Simulation summary

| Formula | Space group | System | Theory | Remark | Result | experimental value |
|---|---|---|---|---|---|---|
| Sc5RhPt2 | Pbam | - | DFT (r2SCAN) | - | EFG tensor eigenvalue Vzz for Pt -28.6 ×10²¹ V/m²; asymmetry parameter of the electric field gradient at Pt 0.86 | - |
| La4Ga2N | C2/m | - | DFT (r2SCAN) | - | volume dependence of the magnetic moment, ∂ln m/∂ln V 1.80 | - |
| SrIrO3 | R-3c | 193Ir Mössbauer spectrum | DFT (r2SCAN) | - | quadrupole splitting ΔEQ of Ir 1.07 mm/s; EFG tensor eigenvalue Vzz for Ir 6.93 ×10²¹ V/m²; asymmetry parameter of the electric field gradient at Ir 0.03 | - |
| magnesium metastannate (MgSnO3) | R3c | Sn-site vanadium, in the growth limit that most favours this defect | r²SCAN with HSE06 band edges | - | formation energy (EF = Eg/2) -0.19 eV | - |
| titania-II | - | Ti-site Nb (Nb_Ti), in the growth limit that most favours this defect | r²SCAN with HSE06 band edges | further charges may be stable | formation energy (EF = Eg/2) -1.26 eV | - |
| Hf2Bi | I4/mmm | - | DFT (r2SCAN) | - | net magnetization 0.00 μB per atom | - |
| ternary skutterudite Ge3Ir2S3 | R-3 | interstitial H | DD-RSH-CAM | - | transition level (+1/-1) above Ev 0.18 eV; transition level (+1/-1) below Ec 1.25 eV | - |
| CoSb3 | Im-3 | at 600 K | DFT (r2SCAN) | - | phonon frequency at 50% of cumulative κ_lat (grain size 100 nm) 56 cm-1; phonon frequency at 90% of cumulative κ_lat (grain size 100 nm) 129 cm-1 | - |
| MnP2S8 | P-1 | - | r²SCAN+rVV10 | - | electron effective mass m* 7.40 m0 | - |
| ScVAu4 | P4/mmm | - | r²SCAN with spin–orbit coupling | - | magnetic anisotropy constant K 0.16 MJ/m³; magnetocrystalline anisotropy energy 0.10 meV per magnetic atom | - |
| Rb3Fe2Cl8 | C2/m | - | DFT (r2SCAN) | - | mean-field estimate of the ordering temperature 15 K; paramagnetic Curie–Weiss temperature -9.8 K | - |
| Ba2CdTe3 | Pnma | - | r²SCAN+rVV10 and r²SCAN | - | electron polaron coupling constant α 1.52; Eb (electron polaron) 26 meV; polaron mass for electrons 0.59 m0 | - |
| Mg3Pt2In | Fd-3m | - | DFT (r2SCAN) | - | EFG tensor eigenvalue Vzz for Pt -5.68 ×10²¹ V/m²; asymmetry parameter of the electric field gradient at Pt 0.00 | - |
| Fe3IrPt4 | Pmma | 193Ir Mössbauer spectrum | DFT (r2SCAN) | - | quadrupole splitting ΔEQ of Ir 0.88 mm/s; EFG tensor eigenvalue Vzz for Ir 4.98 ×10²¹ V/m²; asymmetry parameter of the electric field gradient at Ir 0.98 | - |
| β-gallia | - | Hf-vacancy pair (Hf_Ga–V_O) | DFT (r2SCAN) | Hf_Ga–v_O(+3) is lower with its parts further apart | transition level (+3/+1) above Ev 1.53 eV | - |
| Sr3IrSb3 | C2/m | 193Ir Mössbauer spectrum | r²SCAN+rVV10 | - | quadrupole splitting ΔEQ of Ir 1.93 mm/s; EFG tensor eigenvalue Vzz for Ir 12.1 ×10²¹ V/m²; asymmetry parameter of the electric field gradient at Ir 0.47 | - |
| amorphous AsSbS (atomic ratio As:Sb:S = 9:18:73) | - | - | r²SCAN+D3 | a learned potential made the glass; the network and its density may be an artifact of the potential | formation energy -0.074 eV atom⁻¹ | - |
| Sr3FeN3 | Cmcm | - | r²SCAN with spin–orbit coupling | - | orbital magnetic moment of iron with spins along [0 1 0.09] 0.029 μ_B | - |
| ordered Ta1.5Nb1.5Ir | R32 | 193Ir Mössbauer spectrum | DFT (r2SCAN) | - | quadrupole splitting ΔEQ of Ir -0.01 mm/s; EFG tensor eigenvalue Vzz for Ir -0.073 ×10²¹ V/m²; asymmetry parameter of the electric field gradient at Ir 0.00 | - |
| TiIr4Zn3 | I4/mmm | 193Ir Mössbauer spectrum | DFT (r2SCAN) | - | quadrupole splitting ΔEQ of Ir -0.39 mm/s; EFG tensor eigenvalue Vzz for Ir -2.48 ×10²¹ V/m²; asymmetry parameter of the electric field gradient at Ir 0.28 | - |
| samarium scandium oxide (SmScO3) | Pnma | geometry optimized with r2SCAN | r²SCAN+U, with Sm³⁺ and U = 5 eV | - | theoretical band gap 3.24 eV | SmScO3 (Pnma): band gap 5.55 eV (film, ellipsometry) |
| Zr4IrPd | Cmmm | 193Ir Mössbauer spectrum | DFT (r2SCAN) | - | quadrupole splitting ΔEQ of Ir -2.34 mm/s; EFG tensor eigenvalue Vzz for Ir -15.2 ×10²¹ V/m²; asymmetry parameter of the electric field gradient at Ir 0.05 | - |
| FeRh4In3 | P4/mmm | - | r²SCAN with spin–orbit coupling | - | magnetic anisotropy constant K 0.16 MJ/m³; magnetocrystalline anisotropy energy 0.13 meV per magnetic atom | - |
| Pt2InSb | P-6m2 | - | DFT (r2SCAN) | - | visible light transmission (VLT) through a 10 nm film 28 % | - |